DFT results

| formula | symmetry | case | theory | remark | result | measured |
|---|---|---|---|---|---|---|
| ordered Ge0.25Si0.75 | R3m | +2.4% (0001) biaxial strain | GFN1-xTB (tight binding) | - | volume 23.3 Å³/atom | - |
| Zn4GeSi3N8 | P-4 | -0.8% (110) biaxial strain | DFT-LDA | doubtful | hole mass (harmonic mean over directions) 0.744 m_e | - |
| La4Al3FeO12 | Im-3m | - | DFT (PBE) | doubtful | net moment 0.05 μB/atom | - |
| YRuBi | F-43m | - | vdW-DF2 | - | lowest optical phonon at the zone centre (negative if imaginary) 91.91 cm⁻¹ | - |
| rutile GeO2 | P42/mnm | +6.75% shear strain between [100] and [001] | GW (G0W0 from PBEsol) | - | calculated band gap 3.64 eV | unstrained GeO2 (rutile, P42/mnm): band gap = 4.6 eV (single crystal, spectroscopic ellipsometry) |
| ZrS2 | - | isolated sheet | HSE06 hybrid DFT | - | calculated band gap 1.85 eV | - |
| K5RbS6 | Amm2 | - | DFT (PBE) | without LO-TO splitting | top optical phonon 460 cm-1 | - |
| CoRhF5 | C2/c | - | PBE+U | - | energy of formation -2.02 eV/atom | - |
| Sr3Sb4 | Fdd2 | - | DFT (PBEsol) | - | volume 33.6 Å³/atom | - |
| VAl3N | Pm-3m | - | LAK | - | net moment 0.20 μB/atom | - |
| TlGaSeTe | P6_3mc | - | optB88-vdW | doubtful: it includes the strain energy of another functional's geometry | energy of formation -0.21 eV/atom | - |
| rock-salt AgCl | Fm-3m | - | PBE+D3(BJ) | - | mean electronic relative permittivity 5.262; long-wavelength refractive index (mean over directions) 2.294; birefringence (extraordinary less ordinary index) 0.000 | electronic permittivity = 3.9, refractive index = 2 (infrared) |